First-principles data

ordered Al0.75In0.25 [#139], Pb on the Al site (site 2 of 2), 1 out of 24 / DFT-PBEsol / average DOS within approximately ±0.4 eV of the Fermi level 0.445 states/eV per atom
Mg2SnSiN4 [#5], Al on the Sn site, 1 out of 4 / MACE-MPA-0+D3(BJ) (machine-learned potential) / substitutional energy -2.0 eV
NbNO [I41md] / DFT-PBE / computed energy band gap 1.1 eV; vs measured: NbNO (P21/c): optical gap = 2.1 eV (at an unstated temperature, on a film)
Ge2Si [#119], Bi on the Ge site (next to 4 Ge), 1 out of 20 / DFT-PBEsol / substitutional energy 1.3 eV
low-temperature Mn4Al11 / DFT-PBEsol / maximum local spin moment 0.661 μB
Se [P3121], Sb substituting for Se, 1 in 27 / DFT (LDA) (remark: doubtful: it includes the strain energy of another functional's geometry) / substitutional energy -0.1 eV
Mg2Zn [#139], (101) facet, 12.4-Å-thick slab / DFT-PBE / average nearest-neighbor distance 2.857 angstrom / extent of the slab's atomic coordinates along the surface normal 11.22 angstrom / smallest interatomic separation 2.841 angstrom
ScHgGaO4 [#160] / DFT-PBEsol / computed energy band gap 0.9 eV
KCNS [Pbcm], Ca substituting for K, 25% Ca / DFT (LDA) / computed widest DOS gap near the Fermi level EF 3.116 eV / computed occupied-unoccupied gap 0.000 eV
Cu4OS [#215] / TPSS / computed energy band gap 1.2 eV
GeSn3Si2N8 [Pm] / PET-OMat-S (machine-learned potential) / formation energy from the elements -0.2 eV/atom
TiSiO4 [#65], neutral Si vacancy, 24-atom supercell, -2% in-plane biaxial strain, (001)-oriented in the ordered crystal's frame, pure-element reservoirs / DFT-PBE / E_f 12.3 eV
PtNi2 [#164], (10-11) facet, 6.4-Å-thick slab / DFT-PBEsol / average DOS within approximately ±0.2 eV of the Fermi level 1.654 states/eV per atom / spin polarisation of the electronic states near the Fermi level -63.15 % / maximum local spin moment 0.800 μB
In4SbAsP2 [#111] / DFT-r2SCAN (remark: doubtful: it includes the strain energy of another functional's geometry) / formation energy from the elements -0.3 eV/atom
ordered PtTe0.5S1.5 [#164] / rVV10 (remark: doubtful: the cell and its end members may not have kept one structure) / mixing energy relative to PtS2 and PtTe2 in the P-3m1 structure 28.50 meV/atom
hexagonal Na3Sb [P63/mmc], (0001) surface, 9.5 Å film / DFT-HSE06 / VBM depth below vacuum 3.2 eV; vs measured: Na3Sb (P63/mmc): ionisation energy = 3.1 eV (film, effective photoemission threshold of photocathode)
Ti4CN3 [#65], neutral O in an interstitial position, 32-atom simulation cell / DFT-r2SCAN / maximum host-atom displacement 0.311 angstrom
Mg2CdZnO4 [#99], (110) facet, 11.1-Å-thick slab / DFT-PBE / computed smallest valence-to-conduction band gap at the same k-point 1.627 eV
MoReS4 [#51], sheet, 2-layer / vdW-DF2 / cleaving energy 0.4 J m-2
W4Te3SSe4 [#6] / rev-vdW-DF2 / formation energy from the elements -0.4 eV/atom
Pb4SnSe5 [#139] / SevenNet-l3i5 (machine-learned potential) / lowest Γ-point phonon frequency excluding acoustic modes (imaginary reported as negative) -57.44 cm-1
LiPd2Tl [#139], In on the Tl site, 1 out of 8 / LAK (remark: doubtful: it includes the strain energy of another functional's geometry) / substitutional energy -1.1 eV
CV2 [#164], neutral H in an interstitial position, (0001)-oriented, in-plane biaxial strain of +2.25%, supercell size 27 atoms / DFT-PBEsol / maximum host-atom displacement 0.056 angstrom
Ge2ScSbTe5 [#8], (010) facet, 8.9-Å-thick slab / DFT-PBE / VBM depth below vacuum 4.6 eV